{"formula": "Sc2BiSbS4", "sg": "C2", "xc": "r²SCAN", "volume [Å³/atom]": 24.3}
{"formula": "TaTiNb4Ge4 (tantalum titanium niobium germanide)", "sg": "P4/m", "xc": "PET-OMAD-S (machine-learned potential)", "shear modulus (Hill average) [GPa]": 89.19, "Young's modulus (Hill average) [GPa]": 227.2, "highest zone-centre vibration of the computed cell [cm⁻¹]": 299.0, "energy of mixing from TiNb2Ge2 and TaNb2Ge2 in the P4/mbm structure [meV/atom]": -3.185, "Poisson's ratio (Hill average)": 0.274, "longitudinal speed of sound in a polycrystal [km/s]": 5.598}
{"formula": "Cs4HgP2", "sg": "R-3m", "xc": "GGA-PBEsol", "volume [Å³/atom]": 42.9}
{"formula": "intermetallic La2GaAl5", "sg": "Amm2", "case": "(010) slab, 6.6 Å thin film", "xc": "rev-vdW-DF2", "density of states within about 0.2 eV of the Fermi level [states/eV per atom]": 0.850}
{"formula": "Y4GaTeSe2", "sg": "P2/m", "case": "Al substituting for Ga, 1 in 4", "xc": "HSE", "substitution energy [eV]": 0.85}
{"formula": "ScHf5C6 (scandium hafnium carbide)", "sg": "C2/m", "case": "Hf-site Zr (ZrHf) (site 1 of 3), 1 out of 20", "xc": "GGA-PBEsol", "substitution energy [eV]": 0.18}
{"formula": "CaRh2Ge2 (calcium rhodium germanide)", "sg": "P4/nmm", "case": "neutral Rh vacancy (VRh) (5-fold site), 30-atom supercell", "xc": "LAK", "density of states within about 0.4 eV of the Fermi level [states/eV per atom]": 0.404}
{"formula": "beta-V2O5", "case": "vanadium-site Al (Al_V) (4-fold site), 1 out of 8", "xc": "HSE06+D3(BJ)", "calculated widest gap near the Fermi level [eV]": 1.796, "calculated gap between filled and empty levels [eV]": 1.796, "net spin moment of the cell [μB]": 2, "largest spin moment on one atom [μB]": 0.793, "experiment": "undoped V2O5 (Pmmn): optical gap 2.31 eV (powder, diffuse reflectance)"}
{"formula": "Ba2PdGe (barium palladium germanide)", "sg": "R3m", "xc": "vdW-DF3-opt1", "density of states within about 0.2 eV of the Fermi level [states/eV per atom]": 0.588, "mean Fermi velocity [10⁵ m/s]": 3.265}
{"formula": "intermetallic Ti2TaMo6", "sg": "C2/m", "case": "(100) slab, 7.7 Å thin film", "xc": "rev-vdW-DF2", "density of states within about 0.2 eV of the Fermi level [states/eV per atom]": 1.108}
{"formula": "intermetallic YCu2Al3", "sg": "P6/mmm", "case": "Al-site Hg (HgAl), 1 out of 18", "xc": "r²SCAN", "density of states within about 0.4 eV of the Fermi level [states/eV per atom]": 0.245}
{"formula": "Zr3TiNi4Ge4 (zirconium titanium nickel germanide)", "sg": "P-43m", "xc": "PBE0", "calculated band gap [eV]": 1.45}
{"formula": "intermetallic Y4ScCu5", "sg": "P4/mmm", "case": "(110) slab, 4.8 Å thin film", "xc": "HSE", "remark": "doubtful", "density of states within about 0.2 eV of the Fermi level [states/eV per atom]": 0.617}
{"formula": "intermetallic HfFe4Pd", "sg": "F-43m", "case": "neutral Hf on the Pd site (HfPd), 24-atom supercell", "xc": "r2SCAN+rVV10", "density of states within about 0.4 eV of the Fermi level [states/eV per atom]": 0.671, "spin polarisation near the Fermi level [%]": -46.95, "net spin moment of the cell [μB]": 35.11, "largest spin moment on one atom [μB]": 2.559}
{"formula": "RhAuIn4", "case": "(101) film, about 7 Å thick ({111} on the underlying cubic axes), with Ga for the outermost In", "xc": "LDA", "remark": "doubtful", "density of states within about 0.2 eV of the Fermi level [states/eV per atom]": 0.611}
{"formula": "LaAu2GaSi (lanthanum gold gallium silicide)", "sg": "P4/nmm", "case": "(100) slab, 6.5 Å thin film", "xc": "GGA-PBEsol", "surface energy [J/m2]": 1.27}
{"formula": "La2PdZn", "sg": "P21/m", "case": "(100) surface, 11.1 Å film", "xc": "rev-vdW-DF2", "work function [eV]": 2.80}
{"formula": "intermetallic CuIn", "sg": "I4/m", "xc": "HISS", "density of states within about 0.2 eV of the Fermi level [states/eV per atom]": 0.287}
{"formula": "Cu2ZnSnS4 (copper zinc tin sulfide)", "sg": "I-42m", "xc": "TASK", "mean electron effective mass [m_e]": 0.18}
{"formula": "Mg2OS", "sg": "Pmmn", "case": "S-site As (AsS), 1 out of 8", "xc": "PBEsol+D3(BJ)", "net spin moment of the cell [μB]": 0.998, "largest spin moment on one atom [μB]": 0.272}
{"formula": "ScFeGe (scandium iron germanide)", "sg": "P4/nmm", "case": "neutral Sc vacancy (VSc), 24-site supercell, all Δμ = 0 relative to the elemental phases", "xc": "PET-OMat-S (machine-learned potential)", "formation energy [eV]": 2.81}
{"formula": "UO2Br", "sg": "Cmcm", "case": "sheet, 2 layers", "xc": "rev-vdW-DF2+U", "largest spin moment on one atom [μB]": 1.078}
{"formula": "intermetallic PtAg15", "sg": "P-6m2", "case": "neutral Ag vacancy (VAg) (site 1 of 5), supercell of 32 atoms, under silver-rich conditions", "xc": "GGA-PBEsol", "formation energy [eV]": 0.81}
{"formula": "Zr3NbTe8", "sg": "R-3m", "case": "Sb substituting for Nb, 1 in 4", "xc": "rVV10", "density of states within about 0.4 eV of the Fermi level [states/eV per atom]": 0.479}